crystal & symmetry & system & method & remark & result & lab value \\
\hline
cadmium arsenide (CdAs$_{2}$) & P4$_{1}$2$_{1}$2 & (001) slab, 20.6-Å-thick slab & r²SCAN+D3(BJ) & - & ionisation energy 4.72 eV & - \\
Ge3Si11C2 & P1 & - & DFT (LDA) & - & mean density of states in a window of roughly ±0.4 eV centred on E$_{F}$ 0.107 states/eV per atom & - \\
YAuAgIn & F-43m & (110) surface, 7.3 Å film & PET-OMAD-S (machine-learned potential) & - & surface energy 1.03 J m⁻² & - \\
zincblende CGe & - & - & HSE06@PBE & - & calculated E$_{gap}$ 2.40 eV & - \\
V6RuCo & Pm-3 & - & r²SCAN+rVV10 & - & mean density of states in a window of roughly ±0.4 eV centred on E$_{F}$ 0.828 states/eV per atom & - \\
intermetallic WRh$_{3}$ & Pmmn & (100) slab, 6.5-Å-thick slab & DFT-r2SCAN & - & average nearest-neighbor distance 2.604 angstrom; slab thickness between the outermost nuclei 4.372 angstrom; minimum interatomic distance 2.567 angstrom & - \\
La4AgAl & P4/mmm & - & r²SCAN+D4 & - & mean density of states in a window of roughly ±0.4 eV centred on E$_{F}$ 1.141 states/eV per atom & - \\
intermetallic Ca$_{2}$MgGa$_{3}$Al$_{4}$ & P-4m2 & neutral vacancy on the calcium sublattice, 30-atom supercell, referenced to the pure elements & DFT-r2SCAN & - & formation energy 2.51 eV & - \\
nickel copper tin antimonide (Ni$_{6}$Cu$_{3}$Sn$_{2}$Sb) & P-3m1 & - & PBEsol+DMFT & - & largest lasting magnetic moment of any d shell in the paramagnetic regime 0.054 Bohr magnetons; maximum equal-time d-shell moment 0.934 Bohr magnetons; quasiparticle mass renormalization 1.258 & - \\
chalcopyrite-type GeP$_{2}$Zn & - & iridium at the germanium position, 1 out of 8 & MACE-MPA-0 (machine-learned potential) & - & substitution energy 0.07 eV & - \\
Br$_{3}$ClMoO & P1 & - & rev-vdW-DF2 & doubtful & hole effective mass m$_{h}$* harmonically averaged over directions 1.967 m_0 & - \\
F$_{7}$In$_{3}$Se & - & two-dimensional crystal & r²SCAN+D3(BJ)-ATM & - & calculated widest DOS gap near the Fermi level E$_{F}$ 3.592 eV; calculated HOMO-LUMO gap 3.592 eV & - \\
Al$_{4}$AsGa$_{4}$P$_{7}$ & R3m & neutral vacancy on the gallium sublattice (site 3 of 4), 48-atom supercell, referenced to the pure elements & DFT-PBEsol & doubtful & formation energy 4.46 eV & - \\
hafnium vanadium indium carbide (HfV$_{3}$In$_{2}$C$_{2}$) & P3m1 & - & HISS & - & mean density of states in a window of roughly ±0.4 eV centred on E$_{F}$ 0.375 states/eV per atom & - \\
BaH4O3 & Pmc21 & neutral O vacancy (4-fold site), 32-atom cell, from the pure elements & SevenNet-l3i5 (machine-learned potential) & - & formation energy 3.71 eV & - \\
weissbergite (S$_{2}$SbTl) & - & tellurium at the sulfur position (site 4 of 4), 1 out of 16 & optB86b-vdW & doubtful: it includes the strain energy of another functional's geometry & substitution energy 0.70 eV & - \\
ClO$_{3}$SeTb & Pnma & - & EV93 & - & magnetic moment per atom 1.00 μB per atom & - \\
sodium barium tantalum oxide (NaBa$_{4}$Ta$_{3}$O$_{12}$) & Im-3m & - & vdW-DF-C09 & doubtful: it includes the strain energy of another functional's geometry & formation energy -3.25 eV/atom & - \\
LaIrAl2 & R3m & Ni substituting for Al (site 2 of 2), 1 in 16 & DFT-r2SCAN & - & mean density of states in a window of roughly ±0.4 eV centred on E$_{F}$ 0.609 states/eV per atom & - \\
HfS$_{2}$Se$_{4}$Sn$_{2}$ & - & two-dimensional crystal & DFT-HSE06 & - & ionisation energy 6.47 eV & - \\
Al$_{5}$As$_{6}$Ga$_{2}$P & Cm & neutral vacancy on the aluminum sublattice (site 4 of 5), 28-atom supercell & DFT-PBEsol & doubtful & total spin moment per cell 0.318 Bohr magnetons; highest spin moment of any atom 0.072 Bohr magnetons & - \\
intermetallic Ru$_{2}$RhAl$_{3}$ & P4/mmm & gold at the rhodium position, 1 out of 4 & DFT-PBEsol & - & mean density of states in a window of roughly ±0.4 eV centred on E$_{F}$ 0.519 states/eV per atom & - \\
magnesium copper tin selenide (MgCu$_{2}$SnSe$_{4}$) & P-42m & sulfur at the selenium position, 1 out of 16 & DFT-HSE06 & doubtful: the average over energy may be far from the value at the Fermi level itself, and can even change the other way & mean density of states in a window of roughly ±0.4 eV centred on E$_{F}$ 0.032 states/eV per atom & - \\
SrPd2InSn & P4/nmm & - & DFT-r2SCAN & - & mean density of states in a window of roughly ±0.2 eV centred on E$_{F}$ 0.530 states/eV per atom; elastic stiffness coefficient c$_{11}$ 106.5 GPa; elastic stiffness coefficient c$_{12}$ 45.71 GPa; elastic stiffness coefficient c$_{13}$ 75.99 GPa; elastic stiffness coefficient c$_{33}$ 95.83 GPa; elastic stiffness coefficient c$_{44}$ -22.10 GPa & - \\
intermetallic WPt$_{4}$Cu$_{3}$ & I4/mmm & (100) slab, 5.8-Å-thick slab & PET-OMat-S (machine-learned potential) & - & surface energy 1.99 J m⁻² & - \\
Co$_{8}$Ge$_{3}$Si & Pm & - & DFT-r2SCAN & doubtful & energy of mixing ΔE$_{mix}$ (reference states: Co$_{2}$Si and Co$_{2}$Ge, both in space group Pnma) 5.654 meV atom⁻¹ & - \\
Br$_{6}$Rb$_{2}$Te & I4/m & (101) slab, 18.6-Å-thick slab & DFT-HSE06 & - & ionisation energy 6.53 eV & - \\
indium gallium zinc oxide (InGaZnO$_{4}$) & R3m & antimony at the indium position, 1 out of 4 & HISS & - & calculated widest DOS gap near the Fermi level E$_{F}$ 2.209 eV; calculated HOMO-LUMO gap 2.209 eV & undoped InGaZnO4 (R-3m): band gap = 3.27 eV (powder, optical gap) \\
TiVO4 & P21/m & (010) surface, 3.7 Å film & HISS & - & ionisation energy 7.62 eV & - \\
intermetallic Co$_{7}$Pd$_{4}$Ni$_{3}$ & P3m1 & zinc at the cobalt position (site 1 of 7), x_Zn = 14.3% & DFT-PBEsol & - & mean density of states in a window of roughly ±0.4 eV centred on E$_{F}$ 1.180 states/eV per atom; spin polarization near the Fermi level -58.49 %; total spin moment per cell 13.24 Bohr magnetons; highest spin moment of any atom 1.857 Bohr magnetons & - \\
HfZr2SnSe8 & P-3m1 & V substituting for Sn, 1 in 4 & r²SCAN+D3(BJ) & doubtful: the moment doesn't fit the electron count, so bands are partly filled on this k-mesh & total spin moment per cell 1.222 Bohr magnetons; highest spin moment of any atom 1.445 Bohr magnetons & - \\
Al$_{3}$AsInP$_{3}$ & Cm & (010) slab, 6.0-Å-thick slab & DFT (LDA) & - & electron affinity (EA) 5.10 eV & - \\